First-principles data

r2SCAN+rVV10 predicts that B<sub>2</sub>Ni<sub>4</sub>PdPt [Amm2, #38] has a volume of 10 Å³ per atom.
GGA-PBEsol predicts that Al<sub>2</sub>AsGa<sub>2</sub>Sb<sub>3</sub> [Fmm2, #42] has a volume of 27 Å³ per atom.
r²SCAN gives C<sub>3</sub>La<sub>2</sub>Mo<sub>2</sub> [C2/m, #12] a volume of 17 Å³ per atom.
EAM (force field) gives TiAu4 [I4/m] (-3% uniaxial strain along [110]) a volume of 17 Å³ per atom.
GGA-PBEsol gives Hg<sub>3</sub>Se<sub>2</sub>Te<sub>3</sub>Zn<sub>2</sub> [Imm2, #44] a volume of 29 Å³ per atom.
In experiments on unstrained BNi2 (I4/mcm), the volume is 8.82 Å³/atom (diffraction). GGA-PBEsol gives BNi<sub>2</sub> [I4/mcm, #140] (+1% axial strain in the [001] direction) a volume of 9 Å³ per atom.
HSE gives BaCs<sub>2</sub>Pb<sub>2</sub>Te<sub>4</sub> [C2/m, #12] a volume of 45 Å³ per atom.
PET-OMat-S (machine-learned potential) gives Al<sub>2</sub>InN<sub>4</sub>Y [P3m1, #156] ((0001) biaxial strain, ε = +1.5%) a volume of 14 Å³ per atom.
PET-OMat-S (machine-learned potential) gives NbSi<sub>2</sub>Ti<sub>3</sub> [Cmme, #67] a volume of 16 Å³ per atom.
PET-MAD-S 1.6 (machine-learned potential) gives AgHg<sub>2</sub>MgTe<sub>4</sub> [Ama2, #40] a volume of 34 Å³ per atom.
GGA-PBEsol gives Ba<sub>3</sub>Mn<sub>2</sub>S<sub>6</sub> [I4/mmm, #139] (AFM stacking of FM (110) layers) a volume of 24 Å³ per atom.